{"formula": "B₃In₂P₅", "sg": "Imm2, No. 44", "xc": "PET-OMAD-S (machine-learned potential)", "remark": "without LO-TO splitting", "highest optical phonon frequency at Γ [cm⁻¹]": 725}
{"formula": "MoSi₈VW₂", "sg": "P4/mmm, No. 123", "xc": "PET-OMat-S (machine-learned potential)", "remark": "without LO-TO splitting", "highest optical phonon frequency at Γ [cm⁻¹]": 421}
{"formula": "MgSe", "sg": "R3m, No. 160", "case": "+1.6% uniaxial deformation along [1-100]", "xc": "r2SCAN", "remark": "without LO-TO splitting", "highest optical phonon frequency at Γ [cm⁻¹]": 315}
{"formula": "CuRh₂Si₂", "sg": "P4/mbm, No. 127", "xc": "HSE06", "remark": "without LO-TO splitting", "highest optical phonon frequency at Γ [cm⁻¹]": 491}
{"formula": "Al₂As₃Ga", "sg": "C222, No. 21", "xc": "LDA", "remark": "without LO-TO splitting", "highest optical phonon frequency at Γ [cm⁻¹]": 383}
{"formula": "Cd₂MgTe₃", "sg": "Cmc2₁, No. 36", "case": "at the lattice parameters of MgHg₂Te₃", "xc": "r2SCAN", "remark": "without LO-TO splitting", "highest optical phonon frequency at Γ [cm⁻¹]": 247}
{"formula": "zinc-blende HgSe", "sg": "F-43m, No. 216", "case": "-1.5% uniaxial deformation along [111]", "xc": "PBEsol+D3(BJ)", "remark": "without LO-TO splitting", "highest optical phonon frequency at Γ [cm⁻¹]": 139, "measured": "unstrained HgSe (F-43m): highest zone-centre phonon 133 cm⁻¹ (90 K, Raman scattering)"}
{"formula": "HgI2", "sg": "Cmc21", "case": "at 2 GPa", "xc": "HSE06+D3", "remark": "without LO-TO splitting", "highest optical phonon frequency at Γ [cm⁻¹]": 198, "measured": "HgI2 (red, P42/nmc) at ambient pressure: highest zone-centre phonon 144 cm⁻¹ (single crystal, B1g mode; some weaker modes not observed, Raman)"}
{"formula": "AuSb₂Sn", "sg": "Cmmm, No. 65", "xc": "PET-OMat-S (machine-learned potential)", "remark": "without LO-TO splitting", "highest optical phonon frequency at Γ [cm⁻¹]": 131}
{"formula": "SrPtWO6", "sg": "P312", "xc": "r2SCAN", "remark": "without LO-TO splitting", "highest optical phonon frequency at Γ [cm⁻¹]": 766}
{"formula": "Ti₃VW₂", "sg": "P4/mmm, No. 123", "xc": "HSE06", "remark": "not the ground state; doubtful: it relaxed to a cell whose proportions differ from the given one's by over 8%; without LO-TO splitting", "highest optical phonon frequency at Γ [cm⁻¹]": 296}
{"formula": "Cu₃In₃S₅Se", "sg": "P31m, No. 157", "xc": "PET-OMat-S (machine-learned potential)", "remark": "without LO-TO splitting", "highest optical phonon frequency at Γ [cm⁻¹]": 319}
{"formula": "CuGaMg", "sg": "P-62m, No. 189", "xc": "PBEsol", "remark": "without LO-TO splitting", "highest optical phonon frequency at Γ [cm⁻¹]": 236}
{"formula": "ordered AgIn₀.₅Al₀.₅TeSe", "sg": "P1, No. 1", "xc": "LDA", "remark": "without LO-TO splitting", "highest optical phonon frequency at Γ [cm⁻¹]": 341}
{"formula": "Ba₂CaTe₃", "sg": "P-3m1, No. 164", "xc": "PBEsol", "remark": "without LO-TO splitting", "highest optical phonon frequency at Γ [cm⁻¹]": 186}
{"formula": "CaFe₂I₆", "sg": "C2/m, No. 12", "xc": "r²SCAN+rVV10", "remark": "without LO-TO splitting", "highest optical phonon frequency at Γ [cm⁻¹]": 219}
{"formula": "Ca2AuN", "sg": "R3m", "xc": "PBEsol", "remark": "without LO-TO splitting", "highest optical phonon frequency at Γ [cm⁻¹]": 404}
{"formula": "AgC₄K₃N₄", "sg": "R3c, No. 161", "xc": "r2SCAN", "remark": "without LO-TO splitting", "highest optical phonon frequency at Γ [cm⁻¹]": 2154}
{"formula": "KNaBa2Br6", "sg": "R3", "xc": "MACE-MPA-0+D3(BJ) (machine-learned potential)", "remark": "without LO-TO splitting", "highest optical phonon frequency at Γ [cm⁻¹]": 141}
{"formula": "KInCl4", "sg": "I-4", "xc": "HSE06", "remark": "doubtful: it relaxed to a cell whose proportions differ from the given one's by over 8%; without LO-TO splitting", "highest optical phonon frequency at Γ [cm⁻¹]": 324}
{"formula": "CdGeLi₂Se₂Te₂", "sg": "C2, No. 5", "xc": "PBEsol", "remark": "without LO-TO splitting", "highest optical phonon frequency at Γ [cm⁻¹]": 377}
{"formula": "Sr2ZnS2F2", "sg": "P-4m2", "xc": "LDA", "remark": "without LO-TO splitting", "highest optical phonon frequency at Γ [cm⁻¹]": 369}
{"formula": "ordered Mg₀.₂₅Cd₀.₇₅O", "sg": "P-43m, No. 215", "case": "-1.5% uniaxial deformation along [110]", "xc": "HSE12", "remark": "without LO-TO splitting", "highest optical phonon frequency at Γ [cm⁻¹]": 515}
{"formula": "HfS₄Sr₂", "sg": "Pbam, No. 55", "case": "-0.5% uniaxial deformation along [010]", "xc": "r2SCAN", "remark": "without LO-TO splitting", "highest optical phonon frequency at Γ [cm⁻¹]": 338}